Computed values

V<sub>4</sub>CaCs<sub>2</sub>O<sub>12</sub> (P4/mmm) | SevenNet-0 (machine-learned potential) | C<sub>44</sub> 9.97 GPa | VRH Poisson's ratio 0.346 | polycrystalline P-wave velocity 4.409 km/s | polycrystalline transverse sound velocity 2.138 km/s | Debye temperature derived from elastic moduli 270.0 K
SnGe (P-3m1) | DFT (LDA) (remark: doubtful: it includes the strain energy of another functional's geometry) | E<sub>form</sub> 0.04 eV/atom
GaCuTe<sub>2</sub>, isolated sheet | DFT-PBEsol (remark: doubtful) | electron work function 5.30 eV
2H-SiGe | MACE-MPA-0 (machine-learned potential) | E<sub>form</sub> 0.03 eV/atom
In<sub>2</sub>SbAlN<sub>4</sub> (I-4) | DFT-PBE | calculated bandgap energy 0.20 eV
SnGe<sub>2</sub>Si (Cm), R3m order with 25% unlike pairs | DFT (LDA) | volume 23.9 Å3/atom
Sn<sub>3</sub>GeSe<sub>4</sub> (Pm), -0.5% biaxial strain in the (001) plane | r2SCAN+rVV10 | cell parameter a 4.552 Å | b-axis length 4.023 Å | unit-cell parameter c 11.41 Å | volumetric mass density 5.917 g/cm³ | nearest-neighbor distance averaged over all atoms 2.681 Å | minimum first-shell coordination distance d<sub>min</sub> of Sn 2.733 Å
15R-ZnS | DFT-PBEsol | volumetric mass density 4.210 g/cm³ | nearest-neighbor distance averaged over all atoms 2.319 Å | cell parameter a 3.785 Å | unit-cell parameter c 46.45 Å | shortest interatomic distance involving Zn 2.318 Å [experiment: a = 3.822, c = 46.79 Å (SiC-type polytype, c = 46.79 A); ZnS (phase not stated): density 4.087 g/cm³ (298 K)]
ZnCo<sub>3</sub>Si<sub>5</sub> (P3m1), +1.2% biaxial strain in the (0001) plane | GFN1-xTB (tight binding) | E<sub>strain</sub> 2.955 meV per atom | half-trace of the in-plane stress tensor (compression negative) 2.595 GPa
L10 NiAu | EAM (force field) (remark: doubtful: it relaxed to a cell whose proportions differ from the given one's by over 8%) | K<sub>0</sub> 142 GPa
CoRuMn<sub>2</sub> (Pmmm), on the lattice of Mn2FeCo | DFT-r2SCAN | net spin moment 1.65 μB per atom
FeZr<sub>6</sub>TeS (P-6) | DFT-r2SCAN | mean density of states in a window of roughly ±0.2 eV centred on E<sub>F</sub> 0.763 states/eV per atom
Li2TaNbO6 (Pmm2) | SevenNet-l3i5 (machine-learned potential) | G<sub>VRH</sub> 56.82 GPa | polycrystalline Young's modulus (Hill) 146.7 GPa | VRH Poisson's ratio 0.291 | polycrystalline P-wave velocity 6.251 km/s | polycrystalline transverse sound velocity 3.397 km/s | Debye temperature derived from elastic moduli 480.6 K
WTaS<sub>8</sub> (P422) | PET-OMat-S (machine-learned potential) | volume 18.3 Å3/atom
cubic PbCsBr<sub>3</sub>, -1.6% uniaxial strain along [111] | PW91 | volume 43.0 Å3/atom [experiment: unstrained PbCsBr3 (Pm-3m): volume 40.45 Å³/atom (diffraction)]
rock-salt ZnTe (Fm-3m) | DFT-PBEsol | volumetric mass density 7.067 g/cm³ | nearest-neighbor distance averaged over all atoms 2.830 Å | cell parameter a 5.661 Å | Zn-site bond length averaged over the 6 nearest neighbours 2.830 Å [experiment: ZnTe (zincblende, F-43m): density 5.636 g/cm³]